At the LDA level, LaY (P-6m2) (external pressure of 2 GPa) shows an average volume per atom of 29.9 Å3/atom. At the SevenNet-l3i5 (machine-learned potential) level, B31 NiSi shows an average volume per atom of 12.2 Å3/atom. Experiment gives NiSi (Pnma) a volume of 12.15 Å³/atom (diffraction). According to PBEsol, YNi2B2C (I4/mmm) ((110) biaxial strain, ε = +3%) has an average volume per atom of 11.0 Å3/atom. At the PBEsol level, Pb2GeSn (P3m1) shows an average volume per atom of 32.5 Å3/atom. At the PBE level, Cd2Pb (P6_3/mmc) (external pressure of 6 GPa) shows an average volume per atom of 23.8 Å3/atom. According to PET-OMat-S+D3(BJ) (machine-learned potential), PbSiC2 (P6_3mc) has an average volume per atom of 14.0 Å3/atom. At the PBEsol level, Pd2Ni2SiGe3 (Pm) shows an average volume per atom of 14.2 Å3/atom. At the PBEsol level, Y2CrN2O2 (P-6m2) (external pressure of 3 GPa) shows an average volume per atom of 12.3 Å3/atom. According to PBE, Sr2NbTiO6 (P4/mmm) has an average volume per atom of 12.9 Å3/atom. At the MACE-MPA-0+D3(BJ) (machine-learned potential) level, NaBiZr2O6 (R3) ((10-10) biaxial strain, ε = +2%) shows an average volume per atom of 14.2 Å3/atom. According to optB88-vdW, CoPd3Ge2Si2 (Pm) (external pressure of 3 GPa) has an average volume per atom of 15.0 Å3/atom. According to PET-OMAD-S (machine-learned potential), Nb3AlC2 (P6_3/mmc) has an average volume per atom of 13.3 Å3/atom. According to EDIP (force field), SiC (P3m1) (+1% uniaxial deformation along [0001]) has an average volume per atom of 10.4 Å3/atom. When unstrained SiC (24-layer polytype, R3m) is measured, the volume is 10.37 Å³/atom (diffraction). At the PBEsol level, Ag4In (Ccce) shows an average volume per atom of 19.7 Å3/atom. At the PET-OMat-S (machine-learned potential) level, MoRuSiGe (Pmm2) shows an average volume per atom of 14.1 Å3/atom. According to MACE-MPA-0 (machine-learned potential), SnSiSe4 (F-43m) has an average volume per atom of 65.4 Å3/atom. According to SevenNet-0 (machine-learned potential), Sn5C4Ge (R3m) has an average volume per atom of 18.4 Å3/atom. According to LAK, MgZnSe2 (P3m1) has an average volume per atom of 25.2 Å3/atom. According to LDA, B5AlN6 (R3) (+2% uniaxial deformation along [0001]) has an average volume per atom of 6.6 Å3/atom. At the PBEsol level, Ga2TeSe (R-3m) ((11-20) biaxial strain, ε = +2%) shows an average volume per atom of 22.7 Å3/atom. At the PET-OMAD-S (machine-learned potential) level, A15 Nb3Sb shows an average volume per atom of 18.0 Å3/atom. Measurements on it find a volume of 18.24 Å³/atom (diffraction). According to PET-OMAD-S (machine-learned potential), HfZrS4 (I4_1/a) has an average volume per atom of 20.2 Å3/atom. At the PBEsol level, MgIr6Ga6 (P6/mmm) shows an average volume per atom of 15.6 Å3/atom. According to PET-OMat-S (machine-learned potential), ScGaAl2N4 (P3m1) (-1% biaxial strain in the (0001) plane) has an average volume per atom of 11.7 Å3/atom.